Simulation summary

HSE06@PBE run on SnHfSiO6 in P2 finished: calculated band gap = 5.25 eV
DFT-PBEsol run on CdHgAsI in R3m, +1.5% biaxial strain in the (11-20) plane finished: calculated band gap = 0.00 eV
hybrid DFT (HSE06) run on Al2AsSb in P-4m2 finished: calculated band gap = 1.41 eV
hybrid DFT (HSE06) run on CdZnSe2 in P-4m2 finished: calculated band gap = 2.04 eV; vs experiment: CdZnSe2 (alloy, F-43m): band gap = 2.1 eV (experimental value quoted from Adachi's 2009 compilation)